First-principles data

- RhSb3 (space group Im-3, #204): PBEsol energy of formation -0.40 eV per atom [experiment: formation enthalpy = -140 kJ/mol (give or take 0.022, by direct synthesis calorimetry)]
- zinc-blende BeSe (space group F-43m): OFR2 energy of formation -0.87 eV per atom
- orthorhombic CrAg2O4: r2SCAN+rVV10 energy of formation -1.19 eV per atom [experiment: formation enthalpy = -731.74 kJ/mol (298 K)]
- Ba2B6O13H4 (space group P21, #4): r2SCANh volume 9.9 Å³ per atom [experiment: volume = 9.86 Å³/atom (296 K, diffraction)]
- IrAs3 (space group Im-3, #204): revPBE+D3 isotropic shear modulus 90.9 GPa, isotropic Young's modulus 226 GPa, isotropic Poisson's ratio 0.243, elastic constant C11 281 GPa, elastic constant C12 79.7 GPa, elastic constant C13 79.7 GPa
- Ga4SnS7 (space group Pc): vdW-DF3-opt2 energy of formation -0.69 eV per atom
- gamma-CuBr: revPBE+D3 (remark: of the electrons alone, at long wavelengths) refractive index 2.43, birefringence 0.000 [experiment: refractive index = 2.011 (cubic, at 1064 nm)]
- IrSe2 (space group Pnma, #62), r²SCAN-relaxed geometry: DD-RSH-CAM theoretical least direct gap 0.84 eV
- cubic spinel Cr2CdO4, after r2SCAN+U structural relaxation: r2SCAN+U with independent particles and HSE06's gap, at 589 nm refractive index 2.14, birefringence 0.000
- WNa3O4Cl (space group P4/nmm, #129): PBEsol theoretical band gap 4.62 eV
- orthorhombic CrAs: BEEF-vdW isotropic shear modulus 60.2 GPa, isotropic Young's modulus 140 GPa, isotropic Poisson's ratio 0.164, elastic constant C11 127 GPa, elastic constant C12 44.2 GPa, elastic constant C13 40.6 GPa
- Ba5B3O9F (space group Pnma, #62), r²SCAN-relaxed geometry: PBE0 theoretical least direct gap 6.42 eV [experiment: optical gap = 5.3 eV (orthorhombic, Sr5(BO3)3F type, single crystal, 300 K, optical absorption)]
- orthorhombic W3Al2O12: r2SCAN+D3 (remark: D3 may have made this false; the highest of several in any direction) LO phonon at Γ 1065 cm⁻¹
- chalcopyrite CdGeP2 (space group I-42d), on the r2SCAN structure: r2SCAN with independent particles and HSE06's gap, where absorption reaches 1 per μm theoretical optical gap 1.88 eV [experiment: band gap = 1.8 eV (77 K, direct, E parallel c, photoluminescence)]
- CuSiO3·H2O dioptase: SCAN elastic constant C33 181 GPa, elastic constant C44 45.2 GPa, elastic constant C66 43.4 GPa
- zircon (ZrSiO4): LDA volume 10.7 Å³ per atom [experiment: volume = 10.99 Å³/atom (diffraction)]
- Rb3Sb2Br9 (space group P-3m1): BEEF-vdW volume 40.0 Å³ per atom [experiment: volume = 37.89 Å³/atom (diffraction)]
- CuDy2BaO5 (space group Pnma, #62): LDA energy of formation -3.06 eV per atom
- FeNbSb half-Heusler: revPBE net moment 0.00 μB per atom
- TiAg2Cs2S4 (space group P42/mcm, #132), structure relaxed with r2SCAN+rVV10: G₀W₀@r2SCAN theoretical band gap 2.91 eV [experiment: band gap = 2.44 eV (optical absorption)]
- Ru4LaSb12 (space group Im-3, #204): r2SCAN, Reuss's bound at 300 K bulk modulus 99 GPa [experiment: bulk modulus = 98 GPa (filled skutterudite)]
- CoPS3 (space group C2/m, #12): revTPSS (remark: it relaxed far from the starting structure) volume 22.5 Å³ per atom
- Pt3Ta (space group P21/m, #11): r2SCAN cohesive energy 6.98 eV per atom
- PbF2 (space group Fm-3m, #225): r2SCAN+D3 longitudinal speed of sound 3.77 km/s, transverse speed of sound 1.77 km/s, Debye temperature 230 K [experiment: longitudinal speed of sound = 3.43 km/s (fluorite, polycrystal), transverse speed of sound = 1.72 km/s (fluorite, polycrystal), Debye temperature = 219 K (cubic)]